DFT results

[MEAM (force field)] L12 Fe3Pt, 6 GPa: mean atomic volume = 12.3 Å^3/atom [experimental value: Fe3Pt (Pm-3m) at ambient pressure: volume 14.49 Å³/atom (diffraction)]
[PET-MAD-S 1.6 (machine-learned potential)] rhombohedral TaSi7C8 in R3m, ε_[0001] = +0.8%, uniaxial: mean atomic volume = 10.9 Å^3/atom
[GGA-PBEsol] MgTiO3 in C2/m, +4.5% biaxial strain in the (001) plane: cell parameter a = 11.67 Å, lattice constant b = 3.069 Å, c-axis lattice parameter = 6.366 Å, density ρ = 3.653 g cm⁻³, ⟨dNN⟩ = 1.910 Å, shortest O nearest-neighbour distance = 1.774 Å [experimental value: unstrained MgTiO3 (geikielite, R-3): density 3.895 g/cm³ (299 K, X-ray cell volume)]
[DFT-LDA] monoclinic gallium germanide GaGe11 in Cm: mean atomic volume = 17.9 Å^3/atom